First-principles data

Formula & Space group & Method & Volume [Å^3/atom] & expt. \\
\hline
Pb7MgSn8Te16 & Cm & HSEsol & 31.9 & - \\
Gd2Zn6Ge3 & P-62m & r²SCAN & 18.0 & volume 18.29 Å³/atom (diffraction) \\
Mg4VO5 & I4/m & HSE & 9.4 & - \\
CaAl$_{2}$As$_{2}$ & R-3m & r²SCAN & 23.3 & - \\
aluminum orthotantalate & I4$_{1}$md & r²SCAN & 10.3 & AlTaO4 (C2/m): volume 11.73 Å³/atom (diffraction) \\
PdAl$_{6}$ & Cmcm & r²SCAN & 16.1 & - \\
Ti$_{3}$SnO$_{8}$ & Immm & HSE & 10.7 & - \\
La$_{2}$Ni$_{4}$ZnSb$_{3}$ & P-4m2 & r²SCAN & 19.3 & - \\
Y$_{3}$CoO$_{6}$ & Cmc2$_{1}$ & r2SCAN+rVV10 & 13.1 & - \\
Mg2HgSe3 & P-4m2 & r2SCAN+rVV10 & 27.0 & - \\
Ba$_{2}$Zn(PO$_{4}$)$_{2}$ & P2$_{1}$/c & r²SCAN & 15.2 & - \\
Tm$_{3}$Cu$_{4}$Ge$_{4}$ & Immm & r²SCAN & 16.9 & volume 17.05 Å³/atom (diffraction) \\
CuScS$_{2}$ & P3m1 & HSE & 18.4 & volume 18.40 Å³/atom (diffraction) \\
CaFe$_{2}$P$_{2}$ & I4/mmm & r²SCAN & 16.0 & volume 14.84 Å³/atom (diffraction) \\
CaZn2P2 & P-3m1 & HSE & 19.3 & volume 19.31 Å³/atom (diffraction) \\
C$_{2}$HCl$_{5}$ & P2$_{1}$/c & r2SCAN+rVV10 & 20.1 & - \\
K$_{4}$Ta$_{3}$O$_{10}$ & I4/mmm & r²SCAN & 14.0 & - \\
YB3O6 & Ibam & r²SCAN & 9.8 & - \\
NiCuGa$_{4}$ & I4/mcm & r²SCAN & 14.6 & - \\
Ca$_{2}$Ni$_{9}$Ga & Cmmm & r²SCAN & 13.6 & - \\
Cu$_{11}$Mn$_{13}$O$_{32}$ & R32 & r2SCAN+U & 10.3 & - \\
DyFeBr & R-3m & r²SCAN & 24.3 & - \\
CaNiN & P42/mmc & r²SCAN & 14.6 & volume 14.98 Å³/atom (diffraction) \\
Na$_{2}$SnBi & P4/mmm & r2SCAN+rVV10 & 26.6 & - \\
Ba$_{7}$Ru$_{4}$O$_{15}$Br$_{2}$ & R-3m & r²SCAN & 18.5 & volume 18.31 Å³/atom (diffraction) \\
Mg3HgFe4P16O48 & P2 & r2SCAN+U & 12.2 & - \\
rhombohedral lanthanum oxide fluoride & R-3m & r²SCAN & 15.9 & volume 15.96 Å³/atom (diffraction) \\
anti-Ruddlesden-Popper Na$_{4}$OI$_{2}$ & - & r²SCAN & 24.4 & volume 25.03 Å³/atom (diffraction) \\
Ba$_{3}$Hf$_{2}$O$_{7}$ & I4/mmm & HSE & 15.8 & - \\
ordered Ta$_{2}$Se$_{0.5}$S$_{0.5}$ & P4/nmm & rev-vdW-DF2 & 17.9 & - \\
HfRh$_{4}$In$_{3}$ & I4/mmm & r2SCAN+rVV10 & 16.4 & - \\
Pt$_{2}$Cu & P-3m1 & r²SCAN & 14.2 & - \\